monoclinic Mo5 Nb1(100) surface (P2/m, No. 10), 5.5 Å thick film
functional: r²SCAN
calculated band gap: 0.00 eV

zinc blende niobium nitride(110) surface (F-43m, No. 216), 8.4 Å thick film
functional: LDA
remark: doubtful: it includes the strain energy of another functional's geometry
specific surface energy: 1.56 J/m^2

trigonal Al1 As1 Ga2 P2(11-20) surface (P3m1, No. 156), 3.9 Å thick film
functional: HSE06@PBE
calculated band gap: 2.60 eV

trigonal Cl1 N1 Ti2(10-10) surface (P-3m1, No. 164), 5.3 Å thick film
functional: GGA-PBEsol
CBM depth below vacuum: 3.36 eV

tetragonal Pb1 Sn4 Te5(110) surface (I4/mmm, No. 139), 9.7 Å thick film
functional: HSE06
calculated band gap: 0.78 eV

CuAu-ordered GaAlN2, Si_{N} defect, 6.25% Si doping
functional: GGA-PBE
total magnetic moment per cell: 0.999 μ_B
maximum atom-resolved spin moment: 0.200 μ_B

hexagonal InTe (indium monotelluride) (P-6m2, No. 187), atomically thin sheet, thickness of 3 layers
functional: PBE+D3
ionization potential (IP): 4.81 eV

rhombohedral Al4C3 (R-3m)
functional: HSE06
calculated band gap: 2.19 eV
experiment: band gap 3.0 eV (approximate value)

CaMgRb2F6 (Fm-3m)
functional: GGA-PBE
formation energy per atom: -3.36 eV/atom

rhombohedral Al2 As4 In3 Sb1(11-20) surface (R3m, No. 160), 4.3 Å thick film
functional: GGA-PBE
ionization potential (IP): 5.25 eV

trigonal Al1 As1 In2 P2(11-20) surface (P3m1, No. 156), 4.2 Å thick film
functional: GGA-PBE
CBM depth below vacuum: 3.62 eV

cubic Laves phase SrPd2 (Fd-3m, No. 227)
functional: PET-OMat-S (machine-learned potential)
volume: 20.8 Å^3/atom
experiment: volume 19.97 Å³/atom (diffraction)

LaYNb2O8 (C2), neutral Nb vacancy (site 2 of 2), 24-atom cell, from the pure elements
functional: GGA-PBEsol
E_form: 12.81 eV

CuZn2GaS4 (I-42m)
functional: GGA-PBEsol
a: 5.336 Å
lattice parameter c: 10.62 Å
experiment: a = 5.363, c = 10.587 Å (299 K, diffraction)

ScGe2SbTe5 (P3m1), Al substituting for Ge (site 1 of 2), 1 in 8
functional: HSE06
remark: doubtful
total magnetic moment per cell: 1 μ_B

orthorhombic O4 Si1 Sn1 (Cmmm, No. 65), F_{O} defect (3-fold site), substituted fraction x = 1/16
functional: GGA-PBE
a: 6.517 Å
cell length b: 6.550 Å
lattice parameter c: 2.967 Å
mean distance between the dopant and the closest atom: 1.767 Å
ΔV_atom/V_atom: 3.278 %

monoclinic Mo4 S6 Se1 Te1 (Cm, No. 8), V_{Mo}⁰ defect (site 4 of 4), 24-atom cell, chemical potentials of the pure elements
functional: PBE+D3(BJ)
E_form: 4.89 eV

hexagonal CaHCl (calcium hydride chloride) (P6_3/mmc, No. 194), (11-20)-oriented surface, 5.8 Å thick film
functional: PW91
CBM depth below vacuum: 1.43 eV

rhombohedral C2 Nb1 Ti1(10-10) surface (R-3m, No. 166), 5.4 Å thick film
functional: GGA-PBE
remark: doubtful: it includes the strain energy of another functional's geometry
specific surface energy: 3.64 J/m^2

Ti3NbCN3 (R3m), Bi substituting for Ti (site 1 of 3), 1 in 12
functional: GGA-PBEsol
substitution energy E_sub: 8.86 eV

orthorhombic As1 Ga3 P2(100) surface (Cmc2_1, No. 36), 17.5 Å thick film
functional: vdW-DF-cx
remark: doubtful: it includes the strain energy of another functional's geometry
specific surface energy: 0.88 J/m^2

SnPt2S2Se4 (C2)
functional: PET-MAD-S 1.6+D3(BJ) (machine-learned potential)
formation energy per atom: -0.48 eV/atom

rhombohedral LiAsF6 (lithium hexafluoroarsenate) (R-3, No. 148), Si_{As} defect, substituted fraction x = 1/4
functional: LDA
remark: doubtful: it includes the strain energy of another functional's geometry
substitution energy E_sub: -2.27 eV

Ge1 Sn1 Te4, atomically thin sheet
functional: GGA-PBEsol
average nearest-neighbor distance: 2.829 Å
thickness between the outermost atoms: 3.566 Å
a: 3.895 Å
cell length b: 6.829 Å
Te–neighbour distance averaged over the 3 closest atoms: 2.863 Å

orthorhombic Fe1 Mn1 Se1 Te1 (Pmm2, No. 25)
functional: PBE+D3(BJ)
density of electronic states g(E) within roughly 0.2 eV on either side of the Fermi level: 0.506 states/eV per atom
average Fermi velocity: 3.697 10⁵ m/s
spin polarisation in the vicinity of the Fermi level: 24.00 %
maximum atom-resolved spin moment: 2.163 μ_B

monoclinic Mo1 S4 W1 (Cm, No. 8), atomically thin sheet, 1 monolayer
functional: PBE+D3(BJ)
average nearest-neighbor distance: 2.405 Å
thickness between the outermost atoms: 3.154 Å
a: 3.156 Å
cell length b: 10.93 Å

orthorhombic BaTiO3 (barium titanate) (Pmm2, No. 25), Nb_{Ti} defect, 25% Nb doping, -1% biaxial strain in the (100) plane
functional: GGA-PBEsol
remark: doubtful
total magnetic moment per cell: 0.243 μ_B
maximum atom-resolved spin moment: 0.042 μ_B

beta-AgMgSb, V_{Ag}⁰ defect, calculated in a cell of 24 atoms
functional: GGA-PBE
average outward movement of the atoms coordinating the defect site: 0.006 Å
largest host-atom relaxation distance: 0.142 Å

tetragonal GeSe2 (germanium diselenide) (I-42d, No. 122), (110)-oriented surface, 15.0 Å thick film
functional: LDA
CBM depth below vacuum: 4.98 eV

hexagonal Ge3 N8 Si3 (P-6, No. 174), C_{N} defect (next to 3 Ge), substituted fraction x = 1/16
functional: GGA-PBE
remark: doubtful: it includes the strain energy of another functional's geometry
substitution energy E_sub: 2.39 eV

monoclinic H2 Ni1 O5 S1 (C2/c, No. 15), V_{H}⁰ defect, 36-atom cell, chemical potentials of the pure elements
functional: GGA-PBE
E_form: 2.11 eV

monoclinic Ga1 In1 Se2 (Cm, No. 8), atomically thin sheet, 1 monolayer
functional: PBEsol+D3
cleaving energy: 0.58 J/m^2